| formula | symmetry | case | method | remark | result | expt. |
|---|---|---|---|---|---|---|
| B2 RhAl | - | - | optB88-vdW | - | enthalpy of formation -1.07 eV atom⁻¹ | formation enthalpy -212.7 kJ/mol (powder, direct synthesis calorimetry) |
| B₆Sb₅P | P31m | - | DFT-PBEsol | - | volume 16.6 Å3/atom | - |
| potassium strontium rhodium fluoride KSrRhF₆ | P312 | biaxially strained by +1% in the (112̄0) plane | DFT (r2SCAN) | - | strain perpendicular to the (112̄0) plane -1.204 % | - |
| BeMn₄Se₂Te₃ | Cm | - | SevenNet-l3i5 (machine-learned potential) | not the ground state | volume 27.8 Å3/atom | - |
| zinc bismuth titanium oxide ZnBi₂TiO₆ | R3 | - | LDA+U | - | volume 12.0 Å3/atom | - |
| PbSi3CGe3 | Pmm2 | +2.4% biaxial strain in the (100) plane | DFT (r2SCAN) | - | min. optical phonon freq. at Γ (imag. as negative) 79.10 cm⁻¹ | - |
| MnPb2 | I4/mcm | +3% shear strain between [110] and [001] | MACE-MPA-0 (machine-learned potential) | without LO-TO splitting | ω_max(Γ) 112 cm⁻¹ | - |
| barium gadolinium tantalum oxide Ba₂GdTaO₆ | Fm3̄m | using the Ba₂ScTaO₆ cell parameters | DD-r²SCANH | - | maximum site-projected spin moment 6.889 Bohr magnetons | - |
| chalcopyrite ZnSiN₂ | - | - | DFT (r2SCAN) | - | volume 10.2 Å3/atom | - |
| hafnium tantalum carbide HfTa₂C₂ | Immm | - | hybrid DFT (HSE06) | - | density of states within about 0.2 eV of the Fermi energy 0.241 states/eV per atom; arithmetic mean of the Voigt and Reuss shear moduli 155.2 GPa; modulus of elasticity (Hill average) 380.3 GPa; Voigt-Reuss-Hill Poisson ratio ν_VRH 0.225; aggregate compressional wave velocity VP 5.647 km s⁻¹; vt (polycrystal) 3.363 km s⁻¹ | - |
| intermetallic Zr₂Al | I4/mcm | - | DFT (LDA) | - | density of states within about 0.2 eV of the Fermi energy 1.052 states/eV per atom | - |
| Ti2WIn | P4/mmm | +2% uniaxial strain along [110] | DFT (r2SCAN) | - | average transverse strain -0.581 % | - |